formula & symmetry & method & remark & calculated electronic band gap [eV] & expt. \\
\hline
trigonal InBiCaBr$_{6}$ & P$\bar{3}$1c & r2SCAN+rVV10 & - & 2.63 & - \\
cubic CrNaRb$_{2}$Cl$_{6}$ & Fm$\bar{3}$m & HSE06 hybrid DFT & - & 3.87 & - \\
trigonal MoW$_{2}$Te$_{2}$Se$_{4}$ & P3m1 & HSE06 hybrid DFT & - & 0.78 & - \\
cubic CeRb$_{3}$F$_{6}$ & Fm$\bar{3}$m & HSE06 hybrid DFT & - & 2.76 & - \\
orthorhombic SnRu$_{3}$Nb$_{2}$ & Cmmm & HSE06 hybrid DFT & - & 0.00 & - \\
orthorhombic PdSbO$_{4}$ & Cmmm & HSE06 hybrid DFT & - & 0.00 & - \\
NaGdBr4 & P-1 & HSE06 hybrid DFT & - & 4.52 & - \\
monoclinic GaCuKF$_{6}$ & P2$_{1}$/c & HSE06 hybrid DFT & - & 4.94 & - \\
Kurrol's salt (sodium metaphosphate) & P2$_{1}$/c & r2SCAN meta-GGA & - & 6.12 & - \\
monoclinic TcCeBaN$_{4}$ & P2$_{1}$/m & HSE06 hybrid DFT & - & 1.82 & - \\
triclinic Fe$_{2}$MgYO$_{6}$ & P1 & r2SCAN+U & - & 0.46 & - \\
TiTaO4 & I41md & GW (G0W0 from HSE06) & - & 2.42 & - \\
orthorhombic TaCu$_{3}$Te$_{2}$Se$_{2}$ & Cmm2 & GW (G0W0 from r2SCAN) & - & 1.88 & - \\
monoclinic AcNd$_{2}$Na$_{3}$Te$_{6}$ & C2/m & HSE06 hybrid DFT & 4f levels left out & 1.93 & - \\
rhombohedral tetracesium lead hexabromide & - & HSE06 hybrid DFT & - & 4.72 & optical gap = 3.94 eV (single crystal, 295 K, optical absorption) \\
tetragonal AuCs$_{4}$BrF$_{2}$ & I4/mmm & HSE06 hybrid DFT & - & 3.54 & - \\